First-principles data

crystal & symmetry & case & functional & remark & result & experimental value \\
\hline
monoclinic chromium thiophosphate (CrPS$_4$) & C2/m & - & rVV10 & - & calculated largest energy gap near the Fermi level 0.596 eV; calculated highest occupied to lowest unoccupied eigenvalue gap 0.596 eV & optical gap 1.4 eV (optical absorption edge) \\
triclinic K$_2$AuI$_2$Br$_3$ & P1 & - & r2SCAN & - & average volume per atom 37.4 Å^3/atom & - \\
hexagonal HfSiC$_2$ & P6$_3$mc & - & PBEsol & - & ΔH$_f$ -0.05 eV atom⁻¹ & - \\
tetragonal Au$_2$AgAl & P4/mmm & - & r2SCAN & - & density of states N(E) averaged over approximately E$_F$ ± 0.4 eV 0.271 states/eV per atom & - \\
tetragonal LiBaOH & P4/nmm & neutral vacant H site (VH), 32-atom cell, chemical potentials of the pure elements & LDA & doubtful: it includes the strain energy of another functional's geometry & E$_f$ 1.44 eV & - \\
BaCu2Te2 & Pnma & - & r2SCAN & doubtful: it includes the strain energy of another functional's geometry & ΔH$_f$ -0.86 eV atom⁻¹ & - \\
orthorhombic YLu$_2$Sc$_3$Pd$_6$ & Immm & - & r2SCAN & - & incompressibility 112 GPa & - \\
In7P3As4 & R3 & Sn substituting for As (site 2 of 2), 1 in 8 & r²SCAN+D3(BJ)-ATM & - & calculated largest energy gap near the Fermi level 0.215 eV; calculated highest occupied to lowest unoccupied eigenvalue gap 0.000 eV & - \\